Simulation summary

BaAg2SnSe4 (I222), -1.5% uniaxial strain along [001]; PBE0; calculated band gap: 1.38 eV; vs observed: unstrained BaAg2SnSe4 (orthorhombic, I222): band gap 1.42 eV
cubic CsCdCl3 (Pm-3m), +2% biaxial strain in the (001) plane; PW91; calculated band gap: 1.70 eV; vs observed: unstrained CsCdCl3 (P63/mmc): optical gap 4.75 eV (optical absorption)
WMoSe4 (P-3m1), under biaxial strain of +1% in the (0001) plane; PBE+D3(BJ); calculated band gap: 0.74 eV; vs observed: Mo0.5W0.5Se2 (monolayer, P63/mmc): optical gap 1.63 eV (monolayer, 12 K, photoluminescence)
GeSi3O8 (P-4); HSE06@PBE; calculated band gap: 7.20 eV
calomel (mercury monochloride), under biaxial strain of +2% in the (100) plane; DFT (r2SCAN); calculated band gap: 2.60 eV; vs observed: unstrained HgCl (I4/mmm): band gap 3.5 eV
Ca2TiVO6 (P4/mmm); SCAN; calculated band gap: 0.00 eV
Ga5P2As2Sb (Cm), under biaxial strain of +2% in the (001) plane; HSE06@PBE; calculated band gap: 1.17 eV
AlBN2 (P-4m2), under biaxial strain of -2.4% in the (001) plane; DFT (LDA); calculated band gap: 3.02 eV
Nb6SiAs (Pm-3); revPBE; calculated band gap: 0.00 eV
TaSi2 (Fm-3m); DFT-PBE; calculated band gap: 0.00 eV; vs observed: TaSi2 (P6222): band gap 0 eV (a metal, no gap)
Zn2ZrTiO6 (R3); PBE0; calculated band gap: 5.17 eV
ilmenite-type lithium metatantalate (R-3); PBE0@PBE; calculated band gap: 6.94 eV; vs observed: LiTaO3 (R3c): optical gap 4.64 eV (single crystal, optical absorption)
orthorhombic nickel monogermanide (Pnma); LAK; calculated band gap: 0.00 eV
Ba3SrTa2O9 (P63/mmc), -2.4% biaxial strain in the (10-10) plane; DFT-PBEsol; calculated band gap: 3.83 eV
MgHgSeTe (Pmm2); PBE0; calculated band gap: 1.82 eV
Y2CdSe4 (P3m1), at 1.5 GPa; DFT-PBEsol; calculated band gap: 0.32 eV
HfPtSi (F-43m), uniaxially strained by +2% along [001]; LAK; calculated band gap: 1.52 eV
TaMo2ReS8 (Pmm2), -1.5% biaxial strain in the (010) plane; r2SCAN+rVV10; calculated band gap: 0.78 eV
cubic SrTiO3 (Pm-3m), at 1.5 GPa; PBEsol0; calculated band gap: 3.98 eV; vs observed: SrTiO3 (Pm-3m) at ambient pressure: band gap 3.2 eV (bulk)
Mg2CdZn3O6 (Cm); rSCAN; calculated band gap: 1.68 eV
PbZnTe2 (I4/mcm), at 8 GPa; DFT (LDA); calculated band gap: 0.00 eV
tetrachlorostannane (SnCl4) (P-43m); DFT (LDA); calculated band gap: 2.30 eV
In3GaN4 (P-43m); mBJ; calculated band gap: 0.89 eV
La2WO6 (P212121), uniaxially strained by +2% along [010]; DFT-PBEsol; calculated band gap: 3.34 eV